Computed values

formula; symmetry; case; expt.; method; remark; result
monoclinic SrZn2N2; P2/m; (110)-oriented surface, t_film = 10.2 Å; -; GGA-PBEsol; -; surface energy per unit area 0.16 J/m2
Al4HfZrC5; R3m; neutral C vacancy (site 1 of 5), 33-atom cell, from the pure elements; -; GGA-PBE; doubtful: it includes the strain energy of another functional's geometry; formation energy 0.81 eV
rhombohedral InAlSe3; R32; (10-10)-oriented surface, t_film = 5.9 Å; -; GGA-PBE; -; surface energy per unit area 0.06 J/m2
monoclinic KAgSiO3; C2/c; (001)-oriented surface, t_film = 10.0 Å; -; PBE0@PBE; -; CBM depth below vacuum 1.14 eV
scheelite LaNbO4; -; (001)-oriented surface, t_film = 14.7 Å; -; r²SCAN; doubtful: it includes the strain energy of another functional's geometry; surface energy per unit area 0.81 J/m2
orthorhombic InGaN2; Pmc2_1; (010)-oriented surface, t_film = 5.9 Å; -; GGA-PBE; -; ionization potential 5.14 eV
Cs2SeBr6; Fm-3m; (111) surface, 12.3 Å film; -; r²SCAN; -; CBM depth below vacuum 4.19 eV
PdAu2; -; (001) thin film, roughly 12 Å in thickness, outermost Au sites occupied by Li; -; GGA-PBE; -; work function Φ 2.71 eV
WMoSi4; C2/m; (100) surface, 15.6 Å film; -; SevenNet-0 (machine-learned potential); -; surface energy per unit area 1.16 J/m2
rhombohedral AgCrSeTe; R3m; (11-20)-oriented surface, t_film = 4.3 Å; -; GGA-PBEsol; -; surface energy per unit area 0.28 J/m2
orthorhombic InAl2N3; Cmc2_1; -; -; GGA-PBEsol; -; bulk elastic modulus 176 GPa
rhombohedral MnFeP2Te6; R3; two-dimensional (2D) nanosheet, 1L nanosheet; -; rVV10; -; heat of formation 0.15 eV/atom
trigonal WSSe; P-3m1; two-dimensional (2D) nanosheet, 4L; WSSe (P3m1): optical gap = 1.84 eV (film, 1 layer, photoluminescence band centre); PBE0@PBE; -; calculated band gap 2.09 eV
orthorhombic RuS2; Pnnm; (100)-oriented surface, t_film = 6.8 Å; -; GGA-PBEsol; -; "average nearest-neighbour interatomic distance 2.176 Å; separation of the film's two opposite outermost atomic planes 6.173 Å; minimum nearest-neighbour distance 2.108 Å"
hcp In; P6_3/mmc; (0001)-oriented surface, t_film = 15.8 Å; In (I4/mmm): mean surface energy = 0.63 J/m² (generally measured just below the melting point); PET-OMat-S (machine-learned potential); -; surface energy per unit area 0.25 J/m2
D022 VAl3; -; -; -; GGA-PBEsol; -; "near-Fermi-level density of states (DOS, window half-width ≈ 0.2 eV) 0.255 states/eV per atom; average Fermi velocity 1.997 10⁵ m/s"